Relaxed structures from a DFT study of Mn on Dy's site in Dy2O3 (Ia-3)

They can include metastable forms and reference structures, such as a clean host or a free molecule. Learned potentials proposed many of the starting structures, and made any amorphous part.

A periodic cell (Dy31MnO48, charge +4), relaxed in r2SCAN with forces of up to 0.23 eV/Å left:
80
Lattice="0 0 -10.5989 0 10.5989 0 10.5989 0 0" pbc="T T T"
Mn 0.007 0.014 -10.592
Dy 7.95 2.274 -10.572
Dy 2.671 3.005 -10.534
O 9.341 9.397 -9.883
O 3.831 1.381 -9.564
O 6.829 3.9 -9.569
O 1.49 6.741 -9.569
O 9.888 1.257 -9.398
O 1.196 9.892 -9.344
O 1.035 3.83 -9.22
O 6.354 6.811 -9.25
O 4.147 9.108 -9.244
O 6.74 1.032 -9.109
O 3.917 4.245 -9.104
O 9.239 6.446 -9.11
Dy 5.333 2.663 -8.282
Dy 0.026 7.952 -8.329
Dy 8.321 10.565 -7.955
Dy 3.002 0.064 -7.931
Dy 2.317 5.334 -7.938
Dy 7.626 5.325 -7.947
Dy 0.065 2.671 -7.596
Dy 5.27 7.943 -7.632
O 1.379 1.036 -6.77
O 9.246 4.247 -6.81
O 3.913 6.356 -6.786
O 6.697 9.563 -6.835
O 4.243 1.495 -6.684
O 6.357 3.816 -6.687
O 1.031 6.831 -6.701
O 9.564 9.102 -6.744
O 9.106 1.357 -6.452
O 1.495 3.918 -6.356
O 6.78 6.684 -6.362
O 3.788 9.246 -6.355
Dy 2.662 2.317 -5.266
Dy 7.942 2.971 -5.329
Dy 5.298 5.299 -5.302
Dy 10.596 5.303 -5.3
Dy 2.653 7.626 -5.277
Dy 7.935 8.277 -5.333
Dy 5.299 10.597 -5.3
Dy 10.596 10.595 -5.304
O 6.809 1.351 -4.248
O 3.815 3.913 -4.245
O 9.1 6.679 -4.245
O 1.491 9.239 -4.157
O 1.031 1.49 -3.858
O 9.564 3.767 -3.902
O 4.239 6.781 -3.919
O 6.355 9.102 -3.922
O 3.899 1.032 -3.771
O 6.681 4.239 -3.821
O 1.35 6.356 -3.789
O 9.218 9.561 -3.836
Dy 5.323 2.653 -2.974
Dy 10.533 7.935 -2.997
Dy 2.97 5.272 -2.66
Dy 8.276 5.268 -2.666
Dy 7.598 10.532 -2.671
Dy 2.269 0.023 -2.648
Dy 10.566 2.647 -2.279
Dy 5.267 7.935 -2.324
O 1.357 4.149 -1.495
O 6.678 6.356 -1.499
O 3.858 9.566 -1.499
O 6.447 1.492 -1.361
O 4.246 3.79 -1.354
O 9.558 6.762 -1.382
O 9.398 0.714 -1.261
O 0.73 9.336 -1.207
O 9.102 3.856 -1.037
O 3.764 6.699 -1.039
O 6.764 9.22 -1.041
O 1.258 1.204 -0.706
Dy 7.932 7.603 -0.068
Dy 5.299 5.303 -0.004
Dy 10.596 5.297 -0.003
Dy 2.641 8.323 -0.038
Dy 5.295 10.597 -0.004

A periodic cell (Dy31MnO48, charge +2, atomic moments summing to 2.1 μB), relaxed in r2SCAN with forces of up to 0.20 eV/Å left:
80
Lattice="0 0 -10.5989 0 10.5989 0 10.5989 0 0" pbc="T T T"
Mn 0.003 0.007 -10.595
Dy 7.99 2.241 -10.572
Dy 2.635 2.974 -10.558
O 9.289 9.354 -9.793
O 3.834 1.383 -9.559
O 6.823 3.909 -9.564
O 1.493 6.725 -9.57
O 9.796 1.306 -9.355
O 1.243 9.8 -9.295
O 1.042 3.837 -9.219
O 6.357 6.818 -9.248
O 4.175 9.108 -9.239
O 6.723 1.03 -9.107
O 3.915 4.24 -9.106
O 9.235 6.426 -9.109
Dy 0.028 7.992 -8.359
Dy 5.33 2.656 -8.294
Dy 2.973 0.042 -7.965
Dy 7.622 5.315 -7.96
Dy 8.354 10.57 -7.993
Dy 2.306 5.331 -7.945
Dy 0.043 2.636 -7.628
Dy 5.279 7.953 -7.626
O 1.383 1.042 -6.764
O 9.243 4.242 -6.821
O 3.919 6.354 -6.789
O 6.689 9.557 -6.83
O 4.239 1.494 -6.685
O 6.353 3.811 -6.681
O 1.036 6.826 -6.692
O 9.563 9.101 -6.726
O 9.107 1.361 -6.428
O 1.493 3.916 -6.361
O 6.786 6.676 -6.36
O 3.782 9.244 -6.358
Dy 5.3 -0.001 -5.302
Dy 2.655 2.308 -5.27
Dy 7.954 2.974 -5.322
Dy 5.299 5.3 -5.301
Dy 10.596 5.299 -5.301
Dy 2.64 7.624 -5.285
Dy 7.94 8.287 -5.329
Dy -0.001 10.597 -5.303
O 6.817 1.354 -4.244
O 3.811 3.921 -4.247
O 9.103 6.679 -4.245
O 1.49 9.237 -4.175
O 1.031 1.494 -3.876
O 9.557 3.77 -3.911
O 4.241 6.787 -3.924
O 6.356 9.104 -3.92
O 3.909 1.038 -3.776
O 6.676 4.241 -3.815
O 1.353 6.358 -3.782
O 9.216 9.557 -3.841
Dy 5.314 2.642 -2.978
Dy 10.551 7.965 -2.972
Dy 8.287 5.271 -2.66
Dy 2.24 0.028 -2.609
Dy 2.974 5.281 -2.647
Dy 7.628 10.553 -2.637
Dy 5.271 7.941 -2.313
Dy 10.568 2.608 -2.246
O 1.361 4.174 -1.494
O 6.679 6.356 -1.497
O 3.874 9.566 -1.499
O 6.423 1.492 -1.365
O 4.241 3.782 -1.357
O 9.554 6.76 -1.384
O 9.353 0.807 -1.31
O 0.814 9.286 -1.251
O 9.101 3.874 -1.035
O 3.77 6.69 -1.043
O 6.761 9.217 -1.045
O 1.304 1.245 -0.801
Dy 5.297 0 -0.004
Dy 5.297 5.3 -0.003
Dy 10.596 5.299 -0.003
Dy 7.963 7.628 -0.048
Dy 2.608 8.356 -0.032

A periodic cell (Dy31MnO48, atomic moments summing to 3.9 μB), relaxed in r2SCAN:
80
Lattice="0 0 -10.5989 0 10.5989 0 10.5989 0 0" pbc="T T T"
Dy 2.623 2.966 -10.568
Dy 2.613 8.342 -10.569
O 9.286 9.316 -9.739
O 3.824 1.372 -9.554
O 6.81 3.919 -9.565
O 1.506 6.665 -9.567
O 9.727 1.35 -9.362
O 1.042 3.818 -9.221
O 6.36 6.811 -9.242
O 4.263 9.103 -9.231
O 6.724 1.036 -9.119
O 3.923 4.24 -9.103
O 9.228 6.391 -9.121
O 1.43 9.53 -9.044
Dy 5.324 2.647 -8.301
Dy 0.051 7.975 -8.322
Dy 7.619 5.309 -7.97
Dy 8.365 10.575 -8.019
Dy 2.993 0.003 -7.947
Dy 2.312 5.303 -7.944
Dy 0.036 2.626 -7.637
Dy 5.302 7.952 -7.614
O 1.383 1.046 -6.767
O 9.243 4.24 -6.826
O 3.925 6.35 -6.789
O 6.693 9.563 -6.831
O 4.267 1.515 -6.658
O 6.354 3.813 -6.684
O 1.053 6.799 -6.669
O 9.564 9.105 -6.712
O 9.11 1.364 -6.416
O 1.49 3.912 -6.352
O 6.797 6.669 -6.354
O 3.802 9.228 -6.337
Dy 5.298 0 -5.302
Dy 10.597 -0.001 -5.302
Dy 2.653 2.301 -5.28
Dy 7.95 2.984 -5.322
Dy -0.001 5.298 -5.302
Dy 5.298 5.299 -5.302
Dy 2.646 7.614 -5.282
Dy 7.943 8.297 -5.324
O 6.794 1.371 -4.267
O 3.799 3.929 -4.25
O 9.106 6.686 -4.252
O 1.487 9.234 -4.188
O 1.032 1.494 -3.892
O 9.544 3.799 -3.934
O 4.242 6.785 -3.92
O 6.329 9.084 -3.946
O 3.903 1.035 -3.773
O 6.671 4.249 -3.815
O 1.353 6.358 -3.777
O 9.213 9.552 -3.837
Dy 5.294 2.646 -2.991
Dy 10.561 7.971 -2.967
Dy 8.284 5.294 -2.659
Dy 7.603 10.596 -2.657
Dy 2.232 0.022 -2.585
Dy 2.977 5.289 -2.634
Dy 10.545 2.624 -2.282
Dy 5.272 7.951 -2.303
O 9.167 1.07 -1.559
O 1.369 4.207 -1.482
O 6.673 6.358 -1.501
O 3.872 9.562 -1.485
O 6.333 1.495 -1.373
O 4.236 3.786 -1.362
O 9.554 6.78 -1.382
O 0.868 9.25 -1.241
O 6.772 9.226 -1.05
O 9.09 3.934 -1.036
O 3.786 6.679 -1.038
O 1.312 1.282 -0.866
Mn 0 0.001 -0.004
Dy 5.298 0 -0.003
Dy 7.983 2.256 -0.034
Dy 5.298 5.299 -0.003
Dy 10.598 5.299 -0.002
Dy 7.974 7.633 -0.035

A periodic cell (Dy31MnO48, charge -2, atomic moments summing to 4.2 μB), relaxed in r2SCAN:
80
Lattice="0 0 -10.5989 0 10.5989 0 10.5989 0 0" pbc="T T T"
Dy 2.627 2.952 -10.594
Mn 0.011 10.596 -10.596
Dy 7.902 7.681 -10.523
Dy 5.383 10.518 -10.52
O 6.797 3.915 -9.569
O 1.492 6.666 -9.567
O 9.235 9.232 -9.649
O 3.826 1.362 -9.54
O 9.557 1.484 -9.238
O 1.037 3.807 -9.225
O 6.293 6.69 -9.22
O 4.192 9.092 -9.216
O 6.688 1.111 -9.088
O 3.914 4.241 -9.107
O 9.211 6.35 -9.095
O 1.393 9.56 -9.097
Dy 5.299 2.649 -8.294
Dy 0.02 7.989 -8.342
Dy 8.281 10.514 -8.067
Dy 2.308 5.305 -7.955
Dy 7.597 5.289 -7.964
Dy 2.971 10.597 -7.968
Dy 5.387 8.03 -7.666
Dy 10.574 2.612 -7.634
O 1.37 1.052 -6.787
O 9.225 4.245 -6.799
O 3.94 6.348 -6.813
O 4.248 1.516 -6.654
O 6.344 3.81 -6.667
O 1.05 6.797 -6.681
O 9.559 9.09 -6.698
O 6.691 9.616 -6.699
O 6.811 6.685 -6.352
O 3.814 9.239 -6.35
O 9.093 1.363 -6.342
O 1.495 3.93 -6.343
Dy 5.29 0.004 -5.282
Dy 10.585 -0.001 -5.32
Dy 2.639 2.307 -5.29
Dy 7.954 2.983 -5.301
Dy 5.298 5.318 -5.315
Dy 10.592 5.303 -5.307
Dy 2.659 7.616 -5.326
Dy 7.949 8.31 -5.302
O 3.803 3.935 -4.259
O 9.097 6.669 -4.255
O 1.496 9.228 -4.272
O 6.786 1.384 -4.244
O 1.028 1.491 -3.927
O 9.553 3.805 -3.924
O 4.245 6.796 -3.937
O 6.329 9.092 -3.931
O 3.91 1.06 -3.781
O 6.666 4.261 -3.797
O 1.368 6.346 -3.81
O 9.226 9.553 -3.823
Dy 5.298 2.638 -2.973
Dy 10.597 7.967 -2.971
Dy 7.623 0.008 -2.642
Dy 2.979 5.297 -2.647
Dy 8.289 5.316 -2.632
Dy 2.281 10.598 -2.604
Dy 10.589 2.614 -2.279
Dy 5.291 7.951 -2.31
O 9.211 1.062 -1.525
O 1.365 4.259 -1.488
O 6.654 6.342 -1.493
O 3.939 9.552 -1.483
O 6.345 1.477 -1.36
O 4.227 3.782 -1.377
O 9.546 6.801 -1.369
O 1.061 9.093 -1.398
O 3.788 6.664 -1.052
O 6.803 9.209 -1.127
O 1.484 1.368 -1.039
O 9.1 3.936 -1.039
Dy 7.986 2.28 -0.001
Dy 5.292 5.279 -0.009
Dy 10.58 5.314 -0.002
Dy 2.611 8.323 -0.009

A periodic cell (Dy31MnO48, charge -1, atomic moments summing to 4.8 μB), relaxed in r2SCAN:
80
Lattice="0 0 -10.5989 0 10.5989 0 10.5989 0 0" pbc="T T T"
Dy 7.988 2.271 -10.597
O 3.813 1.377 -9.553
O 6.8 3.922 -9.559
O 1.494 6.674 -9.565
O 9.101 9.224 -9.568
O 9.557 1.504 -9.221
O 1.047 3.814 -9.224
O 6.347 6.799 -9.232
O 4.257 9.109 -9.228
O 6.673 1.036 -9.106
O 3.931 4.259 -9.097
O 9.224 6.341 -9.113
O 1.376 9.562 -9.103
Dy 5.305 2.647 -8.298
Dy 0.003 7.99 -8.331
Dy 2.974 0.001 -7.969
Dy 2.301 5.307 -7.954
Dy 7.61 5.298 -7.96
Dy 8.327 10.595 -7.993
Dy 0.001 2.633 -7.626
Dy 5.301 7.958 -7.614
O 1.376 1.048 -6.787
O 9.228 4.251 -6.801
O 3.928 6.348 -6.798
O 6.675 9.558 -6.804
O 4.257 1.504 -6.668
O 6.347 3.803 -6.672
O 1.04 6.802 -6.679
O 9.562 9.104 -6.678
O 3.799 9.23 -6.35
O 9.108 1.373 -6.343
O 1.504 3.933 -6.342
O 6.795 6.67 -6.35
Dy 5.298 0 -5.302
Dy 10.597 0 -5.302
Dy 2.646 2.302 -5.294
Dy 7.956 2.987 -5.299
Dy 5.298 5.299 -5.302
Dy 10.598 5.299 -5.302
Dy 2.641 7.611 -5.304
Dy 7.951 8.296 -5.31
O 6.798 1.369 -4.254
O 3.802 3.928 -4.253
O 9.093 6.665 -4.261
O 1.488 9.226 -4.262
O 1.035 1.495 -3.925
O 9.557 3.796 -3.925
O 4.25 6.795 -3.931
O 6.339 9.094 -3.936
O 3.921 1.041 -3.799
O 6.669 4.251 -3.806
O 1.368 6.347 -3.803
O 9.22 9.55 -3.817
Dy 5.297 2.641 -2.99
Dy 10.597 7.965 -2.978
Dy 2.269 0.002 -2.611
Dy 2.986 5.301 -2.644
Dy 8.295 5.29 -2.649
Dy 7.622 10.597 -2.635
Dy 10.593 2.608 -2.273
Dy 5.29 7.952 -2.305
O 9.22 1.035 -1.5
O 1.372 4.256 -1.491
O 6.666 6.34 -1.507
O 3.923 9.563 -1.497
O 6.339 1.488 -1.376
O 4.249 3.799 -1.372
O 9.549 6.784 -1.38
O 1.039 9.095 -1.383
O 6.784 9.221 -1.051
O 1.496 1.375 -1.037
O 9.102 3.924 -1.038
O 3.796 6.676 -1.044
Dy 5.298 -0.001 -0.002
Mn 10.596 -0.001 -0.005
Dy 2.631 2.974 0
Dy 5.298 5.299 -0.002
Dy 10.598 5.299 -0.003
Dy 7.965 7.624 -0.004
Dy 2.607 8.327 -0.007

A periodic cell (Dy31MnO48, charge +1, atomic moments summing to 3 μB), relaxed in r2SCAN:
80
Lattice="0 0 -10.5989 0 10.5989 0 10.5989 0 0" pbc="T T T"
Dy 7.993 2.24 -10.575
Dy 2.636 2.973 -10.555
O 9.278 9.336 -9.773
O 3.838 1.381 -9.558
O 6.824 3.913 -9.561
O 1.493 6.723 -9.57
O 9.776 1.315 -9.342
O 1.258 9.777 -9.286
O 1.042 3.839 -9.221
O 6.354 6.82 -9.246
O 4.179 9.111 -9.237
O 6.722 1.031 -9.107
O 3.921 4.247 -9.102
O 9.234 6.418 -9.113
Dy 0.025 7.995 -8.361
Dy 5.326 2.658 -8.294
Dy 2.972 0.046 -7.965
Dy 7.618 5.317 -7.958
Dy 8.357 10.571 -7.997
Dy 2.306 5.327 -7.943
Dy 0.046 2.637 -7.627
Dy 5.28 7.955 -7.622
O 1.38 1.043 -6.762
O 9.243 4.244 -6.822
O 3.919 6.357 -6.788
O 6.684 9.557 -6.828
O 4.246 1.499 -6.68
O 6.356 3.813 -6.681
O 1.039 6.825 -6.687
O 9.566 9.103 -6.725
O 9.11 1.364 -6.421
O 1.498 3.921 -6.354
O 6.784 6.678 -6.36
O 3.778 9.244 -6.358
Dy 5.298 0 -5.302
Dy 10.597 -0.001 -5.302
Dy 2.657 2.307 -5.274
Dy 7.954 2.979 -5.32
Dy 5.298 5.299 -5.302
Dy 10.598 5.299 -5.302
Dy 2.642 7.619 -5.285
Dy 7.94 8.29 -5.328
O 9.098 6.676 -4.251
O 6.819 1.355 -4.246
O 3.812 3.92 -4.245
O 1.487 9.235 -4.184
O 1.03 1.494 -3.878
O 9.557 3.773 -3.916
O 4.241 6.785 -3.924
O 6.35 9.099 -3.925
O 3.913 1.04 -3.776
O 6.677 4.241 -3.816
O 1.354 6.355 -3.781
O 9.217 9.555 -3.842
Dy 5.316 2.643 -2.983
Dy 10.552 7.962 -2.976
Dy 8.29 5.272 -2.66
Dy 2.239 0.026 -2.606
Dy 2.978 5.281 -2.646
Dy 7.625 10.552 -2.639
Dy 5.272 7.941 -2.311
Dy 10.57 2.604 -2.243
O 1.363 4.18 -1.491
O 6.675 6.35 -1.502
O 3.876 9.567 -1.498
O 6.417 1.488 -1.366
O 4.243 3.779 -1.357
O 9.554 6.759 -1.383
O 9.336 0.826 -1.32
O 0.828 9.278 -1.266
O 9.102 3.876 -1.034
O 3.772 6.685 -1.044
O 6.759 9.218 -1.046
O 1.314 1.26 -0.824
Mn 0 0.003 0
Dy 5.298 -0.001 -0.003
Dy 5.298 5.299 -0.002
Dy 10.597 5.299 -0.003
Dy 7.961 7.625 -0.049
Dy 2.602 8.358 -0.03

A periodic cell (Dy31MnO48, charge +3, atomic moments summing to 1.3 μB), relaxed in r2SCAN with forces of up to 0.12 eV/Å left:
80
Lattice="0 0 -10.5989 0 10.5989 0 10.5989 0 0" pbc="T T T"
Mn 0.002 0.006 -10.596
Dy 7.999 2.242 -10.571
Dy 2.63 2.964 -10.556
O 9.28 9.352 -9.782
O 3.834 1.379 -9.558
O 6.826 3.912 -9.556
O 1.495 6.723 -9.568
O 9.777 1.319 -9.349
O 1.249 9.781 -9.282
O 1.044 3.837 -9.222
O 6.35 6.819 -9.245
O 4.173 9.11 -9.238
O 6.721 1.033 -9.105
O 3.92 4.245 -9.106
O 9.234 6.428 -9.109
Dy 0.031 7.998 -8.355
Dy 5.324 2.649 -8.298
Dy 2.963 0.045 -7.969
Dy 2.305 5.326 -7.954
Dy 7.629 5.326 -7.968
Dy 8.353 10.561 -7.999
Dy 0.046 2.63 -7.637
Dy 5.27 7.963 -7.635
O 1.379 1.041 -6.764
O 9.239 4.245 -6.827
O 3.918 6.357 -6.786
O 6.681 9.549 -6.83
O 4.245 1.497 -6.68
O 6.357 3.812 -6.682
O 1.046 6.828 -6.689
O 9.565 9.103 -6.722
O 9.108 1.364 -6.432
O 1.495 3.921 -6.356
O 6.781 6.677 -6.361
O 3.776 9.241 -6.355
Dy 2.646 2.303 -5.276
Dy 7.964 2.967 -5.328
Dy 5.296 5.297 -5.304
Dy 10.594 5.301 -5.303
Dy 2.633 7.631 -5.274
Dy 7.952 8.293 -5.328
Dy 5.297 10.595 -5.3
Dy 10.596 10.597 -5.3
O 6.819 1.356 -4.25
O 3.812 3.919 -4.244
O 9.098 6.675 -4.246
O 1.49 9.235 -4.172
O 1.034 1.496 -3.879
O 9.551 3.77 -3.916
O 4.24 6.783 -3.923
O 6.353 9.1 -3.924
O 3.913 1.048 -3.772
O 6.676 4.24 -3.821
O 1.356 6.35 -3.78
O 9.218 9.553 -3.838
Dy 5.327 2.635 -2.97
Dy 10.554 7.968 -2.965
Dy 8.29 5.271 -2.65
Dy 2.241 0.032 -2.602
Dy 2.967 5.273 -2.636
Dy 7.638 10.558 -2.634
Dy 5.272 7.951 -2.308
Dy 10.561 2.601 -2.248
O 1.363 4.171 -1.494
O 6.675 6.355 -1.501
O 3.878 9.568 -1.498
O 6.423 1.49 -1.367
O 4.243 3.776 -1.361
O 9.549 6.763 -1.382
O 9.35 0.823 -1.322
O 0.824 9.278 -1.252
O 9.103 3.88 -1.034
O 3.771 6.686 -1.048
O 6.765 9.22 -1.049
O 1.315 1.249 -0.817
Dy 5.301 -0.001 -0.004
Dy 5.3 5.297 -0.006
Dy 10.598 5.301 -0.004
Dy 7.964 7.636 -0.045
Dy 2.599 8.356 -0.038

A periodic cell (Dy31MnO48, charge +4), relaxed in r2SCAN with forces of up to 0.14 eV/Å left:
80
Lattice="0 0 -10.5989 0 10.5989 0 10.5989 0 0" pbc="T T T"
Dy 5.31 5.265 -10.594
O 6.786 3.922 -9.533
O 1.493 6.752 -9.517
O 9.209 9.229 -9.538
O 9.543 1.498 -9.238
O 1.027 3.864 -9.246
O 6.337 6.812 -9.239
O 4.227 9.146 -9.245
O 6.624 1.044 -9.096
O 3.4 1.062 -9.089
O 3.916 4.129 -9.087
O 9.223 6.353 -9.086
O 1.585 9.727 -8.859
Dy 5.33 2.645 -8.197
Dy 10.56 7.878 -8.241
Dy 8.305 0.001 -7.951
Dy 2.323 5.3 -7.954
Dy 7.605 5.296 -7.952
Mn 2.746 0.01 -7.95
Dy 10.557 2.723 -7.662
Dy 5.329 7.949 -7.706
O 1.578 0.885 -7.051
O 9.222 4.247 -6.814
O 3.916 6.467 -6.813
O 3.392 9.537 -6.825
O 6.623 9.549 -6.803
O 4.214 1.441 -6.666
O 6.335 3.782 -6.662
O 1.027 6.734 -6.656
O 9.543 9.1 -6.662
O 9.207 1.371 -6.361
O 1.492 3.85 -6.388
O 6.786 6.675 -6.373
Dy 5.378 0.079 -5.283
Dy 2.719 2.337 -5.275
Dy 7.975 2.989 -5.3
Dy 5.313 5.333 -5.308
Dy 10.584 5.269 -5.287
Dy 2.572 7.55 -5.274
Dy 7.936 8.262 -5.305
Dy 10.562 10.544 -5.238
O 6.811 1.361 -4.289
O 3.813 3.931 -4.267
O 9.122 6.671 -4.25
O 1.552 9.229 -4.277
O 1.075 1.486 -3.987
O 9.549 3.791 -3.926
O 4.239 6.811 -3.943
O 6.346 9.12 -3.935
O 3.969 1.048 -3.806
O 6.671 4.261 -3.823
O 1.392 6.345 -3.825
O 9.257 9.558 -3.799
Dy 5.314 2.665 -2.971
Dy 0.007 7.937 -2.96
Dy 2.354 0.001 -2.653
Dy 3.01 5.3 -2.65
Dy 8.284 5.3 -2.651
Dy 7.618 10.597 -2.65
Dy 0.007 2.662 -2.344
Dy 5.313 7.934 -2.331
O 9.258 1.042 -1.505
O 1.392 4.253 -1.48
O 6.673 6.339 -1.477
O 3.968 9.553 -1.499
O 6.347 1.479 -1.368
O 4.24 3.787 -1.361
O 9.552 6.811 -1.376
O 1.075 9.117 -1.317
O 9.122 3.929 -1.052
O 1.552 1.371 -1.027
O 3.812 6.668 -1.039
O 6.814 9.239 -1.015
Dy 10.565 0.057 -0.064
Dy 7.938 2.336 0
Dy 2.573 3.049 -0.03
Dy 10.587 5.33 -0.016
Dy 7.976 7.612 -0.005
Dy 2.721 8.262 -0.03
Dy 5.378 10.519 -0.02

A periodic cell (Dy31MnO48, charge +4, atomic moments summing to 1.9 μB), relaxed in r2SCAN with forces of up to 0.19 eV/Å left:
80
Lattice="0 0 -10.5989 0 10.5989 0 10.5989 0 0" pbc="T T T"
Dy 7.971 7.617 -10.596
O 6.788 3.921 -9.529
O 1.496 6.736 -9.523
O 9.197 9.239 -9.541
O 4.272 9.113 -9.274
O 9.534 1.504 -9.235
O 1.026 3.854 -9.241
O 6.345 6.801 -9.235
O 3.394 1.102 -9.11
O 6.621 1.051 -9.096
O 3.918 4.142 -9.092
O 9.233 6.367 -9.083
O 1.592 9.721 -8.879
Dy 5.318 2.647 -8.194
Dy 10.582 7.906 -8.245
Dy 2.323 5.301 -7.952
Dy 7.62 5.298 -7.95
Mn 2.776 0.009 -7.945
Dy 8.302 0.002 -7.948
Dy 10.582 2.693 -7.653
Dy 5.326 7.947 -7.71
O 1.583 0.888 -7.021
O 9.234 4.233 -6.819
O 3.922 6.454 -6.812
O 3.385 9.495 -6.797
O 6.622 9.55 -6.805
O 6.342 3.791 -6.666
O 1.025 6.741 -6.661
O 9.532 9.097 -6.668
O 4.252 1.465 -6.64
O 9.196 1.367 -6.361
O 1.497 3.864 -6.379
O 6.794 6.674 -6.37
Dy 5.375 0.079 -5.284
Dy 2.704 2.327 -5.291
Dy 7.973 2.983 -5.305
Dy 5.304 5.329 -5.303
Dy 10.592 5.267 -5.296
Dy 2.57 7.564 -5.284
Dy 7.938 8.267 -5.305
Dy 10.578 10.541 -5.268
O 6.806 1.362 -4.283
O 3.811 3.924 -4.264
O 1.536 9.223 -4.262
O 9.116 6.671 -4.249
O 1.065 1.486 -3.987
O 9.546 3.792 -3.928
O 4.233 6.813 -3.946
O 6.345 9.119 -3.934
O 3.956 1.041 -3.803
O 6.672 4.262 -3.821
O 1.385 6.345 -3.828
O 9.257 9.56 -3.812
Dy 5.308 2.67 -2.973
Dy 0.004 7.94 -2.972
Dy 7.625 0 -2.652
Dy 3.001 5.299 -2.653
Dy 8.28 5.299 -2.651
Dy 2.338 10.597 -2.656
Dy 0.005 2.66 -2.341
Dy 5.31 7.93 -2.332
O 9.257 1.044 -1.493
O 1.387 4.252 -1.476
O 6.675 6.34 -1.48
O 3.955 9.558 -1.506
O 6.348 1.481 -1.372
O 4.235 3.787 -1.359
O 9.551 6.814 -1.376
O 1.064 9.114 -1.319
O 9.117 3.933 -1.051
O 1.538 1.371 -1.043
O 3.812 6.674 -1.043
O 6.808 9.238 -1.024
Dy 10.578 0.061 -0.035
Dy 7.938 2.336 -0.003
Dy 2.573 3.033 -0.023
Dy 5.305 5.272 -0.001
Dy 10.593 5.33 -0.006
Dy 2.709 8.269 -0.006
Dy 5.371 10.519 -0.022

A periodic cell (Dy31MnO48, charge +2, atomic moments summing to 2 μB), relaxed in r2SCAN with forces of up to 0.17 eV/Å left:
80
Lattice="0 0 -10.5989 0 10.5989 0 10.5989 0 0" pbc="T T T"
Dy 7.928 2.326 -10.598
Dy 5.306 5.278 -10.593
Dy 7.962 7.615 -10.592
Dy 5.323 10.533 -10.591
O 6.788 3.926 -9.544
O 1.496 6.724 -9.529
O 9.193 9.239 -9.543
O 4.326 9.03 -9.324
O 3.495 1.114 -9.176
O 9.537 1.506 -9.23
O 1.027 3.839 -9.242
O 6.35 6.795 -9.222
O 6.631 1.047 -9.099
O 3.912 4.174 -9.095
O 9.239 6.37 -9.079
O 1.6 9.715 -8.892
Dy 0.001 7.927 -8.257
Dy 5.295 2.633 -8.22
Dy 8.296 0 -7.951
Dy 2.315 5.3 -7.951
Dy 7.608 5.298 -7.952
Mn 2.812 0.018 -7.939
Dy 5.299 7.962 -7.687
Dy 10.595 2.677 -7.646
O 1.586 0.897 -7.003
O 9.235 4.23 -6.82
O 3.913 6.425 -6.807
O 6.631 9.552 -6.803
O 6.342 3.795 -6.678
O 1.027 6.76 -6.66
O 9.537 9.093 -6.671
O 3.489 9.483 -6.738
O 4.289 1.536 -6.605
O 9.191 1.362 -6.358
O 1.493 3.876 -6.372
O 6.792 6.668 -6.358
Dy 5.321 0.062 -5.312
Dy 2.705 2.324 -5.292
Dy 7.96 2.984 -5.309
Dy 5.305 5.321 -5.31
Dy 10.585 5.276 -5.299
Dy 2.587 7.589 -5.298
Dy 7.928 8.271 -5.306
Dy 10.59 10.541 -5.277
O 6.79 1.357 -4.293
O 3.804 3.931 -4.257
O 1.524 9.218 -4.252
O 9.115 6.673 -4.248
O 1.049 1.485 -3.989
O 4.237 6.821 -3.95
O 9.546 3.794 -3.932
O 6.342 9.114 -3.93
O 3.94 1.041 -3.798
O 6.67 4.253 -3.822
O 1.386 6.35 -3.829
O 9.251 9.566 -3.812
Dy 5.302 2.656 -2.983
Dy -0.001 7.946 -2.968
Dy 2.325 0 -2.652
Dy 7.603 0.001 -2.652
Dy 2.999 5.3 -2.652
Dy 8.278 5.3 -2.651
Dy 10.597 2.655 -2.333
Dy 5.303 7.943 -2.321
O 9.252 1.034 -1.49
O 1.386 4.251 -1.475
O 6.671 6.347 -1.481
O 3.941 9.561 -1.511
O 6.344 1.487 -1.377
O 4.236 3.779 -1.355
O 9.547 6.806 -1.37
O 1.051 9.117 -1.314
O 1.523 1.383 -1.055
O 9.115 3.928 -1.053
O 3.804 6.667 -1.05
O 6.797 9.242 -1.017
Dy 10.597 0.058 -0.022
Dy 2.587 3.011 -0.007
Dy 10.586 5.325 -0.004
Dy 2.711 8.278 -0.008
